DFT results

| Crystal | Space group | Functional | Average volume per atom [Å³ per atom] | lab value |
|---|---|---|---|---|
| AlB | P63/mmc | r2SCAN+rVV10 | 10.5 | - |
| MnMoN₂ | P6₃/mmc, hexagonal | DFT (r2SCAN) | 10.0 | - |
| RbNbS₃ | Cmc2₁, orthorhombic | r2SCAN+rVV10 | 25.8 | - |
| Fe₃Sn₂Sb | P6/mmm, hexagonal | DFT (r2SCAN) | 18.6 | - |
| Li2PdAs | Fm-3m | DFT (r2SCAN) | 13.6 | - |
| SrMgSi | P4/nmm, tetragonal | rev-vdW-DF2 | 25.5 | - |
| SrLaBr₅ | Cc, monoclinic | DFT (r2SCAN) | 32.0 | - |
| Sc₂IrPd | Fm3̄m, cubic | DFT (PBEsol) | 16.8 | - |
| BaI2F | P4/nmm | rev-vdW-DF2 | 34.3 | - |
| ThBe₂H₂ | P6/mmm, hexagonal | DFT (r2SCAN) | 11.0 | - |
| Cs₂ZrO₃ | Cmcm, orthorhombic | hybrid DFT (HSE06) | 21.9 | - |
| CsRb₂VO₄ | I4̄2m, tetragonal | DFT (r2SCAN) | 21.8 | - |
| Mg₂In₃Sb₄Cl | I4̄m2, tetragonal | hybrid DFT (HSE06) | 32.6 | - |
| Li2Mg4Hf9N14 | R-3m | r2SCAN+rVV10 | 11.0 | - |
| GaAlTeO₆ | P312, trigonal | DFT (PBE) | 10.4 | - |
| AgAu₅ | P4/mmm, tetragonal | DFT (r2SCAN) | 17.5 | - |
| ThSn₂O₄ | I4/mmm, tetragonal | hybrid DFT (HSE06) | 17.0 | - |
| alpha-MgCl2 | R-3m | r2SCAN+rVV10 | 22.1 | volume = 21.88 Å³/atom (diffraction) |
| MnCu₂P₂ | P4̄m2, tetragonal | DFT (r2SCAN) | 16.1 | - |
| CsPdPtSe₃ | C2/m, monoclinic | r2SCAN+rVV10 | 27.7 | - |
| TiSb₂O₆ | P3, trigonal | r2SCAN+rVV10 | 13.0 | - |
| KHoS2 | P63/mmc | r2SCAN+rVV10 | 25.1 | KHoS2 (R-3m): volume = 25.39 Å³/atom (303 K, diffraction) |
| LuCo₂Si₂ | I4/mmm, tetragonal | DFT (PBEsol) | 13.7 | - |
| K₂Pd₃IrTe₄ | P4̄m2, tetragonal | DFT (r2SCAN) | 26.2 | - |
| TeO₃ | Fd3̄m, cubic | DFT (r2SCAN) | 15.7 | TeO3 (R-3c): volume = 11.35 Å³/atom (diffraction) |
| Cs6AgSn8 | R-3 | r2SCAN+rVV10 | 45.7 | - |
| LiSrN | P4₂/mmc, tetragonal | r2SCAN+rVV10 | 17.9 | - |
| CaZnNF | P4/nmm, tetragonal | DFT (r2SCAN) | 12.7 | - |
| ThBeB | P63/mmc | DFT (r2SCAN) | 15.5 | - |
| tetragonal LaFeAsO | - | DFT (r2SCAN) | 18.3 | volume = 17.79 Å³/atom (diffraction) |
| RbC₈ | Pmmm, orthorhombic | DFT (r2SCAN) | 13.4 | - |
| Sr₂Cd₃O₅ | R3m, rhombohedral | DFT (r2SCAN) | 16.9 | - |